Simulation summary

According to MACE-MPA-0 (machine-learned potential), rubidium tellurate (I4/mmm) has a formation energy per atom of -1.5 eV/atom.
At the r²SCAN level, Ge4TeSe7 (P3m1) shows a formation energy per atom of -0.1 eV/atom.
At the PET-MAD-S 1.6 (machine-learned potential) level, Mg2Se3S (Pm) shows a formation energy per atom of -0.9 eV/atom.
According to HSE06+D3(BJ), Sn3Se4Te2 (P-3m1) has a formation energy per atom of -0.3 eV/atom.
According to MACE-MPA-0 (machine-learned potential), Sr2HfSnO6 (C2/m) has a formation energy per atom of -3.0 eV/atom.
At the PET-OMAD-S (machine-learned potential) level, KRhS2 (P-3m1) shows a formation energy per atom of -0.8 eV/atom.
According to r²SCAN, CaAuAl (P4/nmm) has a formation energy per atom of -0.7 eV/atom.
At the GGA-PBEsol level, Pt2Si (Fm-3m) shows a formation energy per atom of -0.7 eV/atom. When Pt2Si (I4/mmm) is measured, the formation enthalpy is -190 kJ/mol (298.15 K, calorimetry).